DFT results

G0W0 from PBE predicts that tetragonal dimercury dichloride (HgCl) (I4/mmm, no. 139) (after r2SCAN+rVV10 structural relaxation) has a calculated smallest direct gap of 4.27 eV.

HSE06 gives cubic lanthanum zirconium oxide (La2Zr2O7) (Fd-3m, no. 227) a calculated electronic band gap of 5.65 eV.

r2SCAN predicts that monoclinic GdCd4O(BO3)3 (Cm, no. 8) has a total magnetic moment per atom of 0.39 Bohr magnetons per atom.

r²SCAN+D3 predicts that V2GeC (P63/mmc) has a formation enthalpy of -0.55 eV/atom.

SCAN predicts that spinel tritin tetranitride has a formation enthalpy of 0.15 eV/atom.

AM05 gives PbF2 (Fm-3m) (remark: without LO-TO splitting) a highest optical phonon frequency at Γ of 242 1/cm. In the lab, it shows a highest zone-centre phonon of 257 cm⁻¹ (300 K, Raman scattering).

BEEF-vdW predicts that Li2MoO3(TeO3) (P21/c) has a formation enthalpy of -1.83 eV/atom.

r²SCAN0 predicts that trigonal barium nickel tantalate (Ba3NiTa2O9) (P-3m1, no. 164) (remark: in its own antiferromagnetic order) has a total magnetic moment per atom of 0.00 Bohr magnetons per atom.

r²SCAN0 predicts that Tl6SI4 (P4/mnc) has a formation enthalpy of -0.74 eV/atom. In experiments on it, the formation enthalpy is -0.5607 eV/atom (298 K, EMF).

r²SCAN+D4 predicts that pyrochlore yttrium dititanate (Fd-3m, no. 227) has an elastic stiffness constant C33 of 366 GPa, an elastic stiffness constant C44 of 107 GPa and an elastic stiffness constant C66 of 107 GPa. Measurements on Y2Ti2O7 (Fd-3m) find a C44 of 97.18 GPa (single crystal, resonant ultrasound spectroscopy).

B3LYP predicts that CaNb2O6 (Pbcn) (remark: of the electrons alone, at long wavelengths) has a refraction index of 2.02 and a n_max − n_min of 0.119. Experiment gives it a refractive index of 2.07 (fersmite, at 589 nm, least principal value, natural mineral, about 6 wt% rare-earth oxides and 2 wt% TiO2).

r2SCAN predicts that orthorhombic yttrium monoaluminate (YAlO3) (Pnma, no. 62) has a shear modulus of a randomly oriented polycrystal of 126 GPa, a polycrystalline Young's modulus E of 316 GPa, a ν_iso of 0.250, an elastic stiffness constant C11 of 319 GPa, an elastic stiffness constant C13 of 132 GPa and an elastic stiffness constant C33 of 390 GPa.

PBE0 predicts that cubic caesium silver bismuth bromide (Cs2AgBiBr6) (Fm-3m, no. 225) (remark: the highest of several) has a long-wavelength LO phonon frequency ωLO of 171 1/cm.

PBE+D3 predicts that NaCl-type rubidium bromide has a volume of 40.8 Å^3/atom. Experimentally, it has a volume of 40.65 Å³/atom (diffraction).

revTPSS predicts that Mo2N (I41/amd) has a spin moment per Mo atom of 0.00 μ_B.

r²SCANh predicts that skutterudite iridium triarsenide has a lattice parameter along the a axis of 8.483 Å. Experimentally, it has a = 8.467 Å (skutterudite, 298 K).

PBEsol gives orthorhombic CZSiS (Cu2ZnSiS4) (Pmn21, no. 31) a formation enthalpy of -0.59 eV/atom.

HSE06 gives 2MC-Sb5O7I (after r2SCAN+rVV10 structural relaxation) a calculated smallest direct gap of 3.56 eV. In the lab, it shows an optical gap of 3.3 eV (2MC, single crystal, 298 K, optical absorption edge).

PBEsol predicts that tetragonal LuAg2 (I4/mmm, no. 139) has a volume of 19.5 Å^3/atom.

OFR2 gives pyrite-type PtSb2 (Pa-3) a lattice parameter along the a axis of 6.465 Å. When it is measured, a = 6.44 Å (pyrite type).

vdW-DF-cx gives alpha-BeCl2 (Ibam) a volume of 23.1 Å^3/atom. Experimentally, it has a volume of 22.58 Å³/atom (diffraction).

r²SCAN+D4 gives monoclinic KInSe2 (C2/c, no. 15) a calculated electronic band gap of 2.09 eV. Experimentally, KInSe2 (C2/c) has an optical gap of 2.71 eV (at an unstated temperature, from a Tauc plot of absorption, on a film).

r²SCAN0 predicts that Hg3Se2Br2 (C2/m) has a formation enthalpy of -0.54 eV/atom.

MS2 predicts that rock-salt sodium fluoride (Fm-3m, no. 225) has a vL of 5.80 km/s, a transverse sound speed cT of 3.43 km/s and a θD of 489 K. Experimentally, NaF (Fm-3m) has a longitudinal speed of sound of 5.66 km/s (rock salt, polycrystal), a transverse speed of sound of 3.33 km/s (cubic, single crystal, 298 K) and a Debye temperature of 492 K (cubic, single crystal).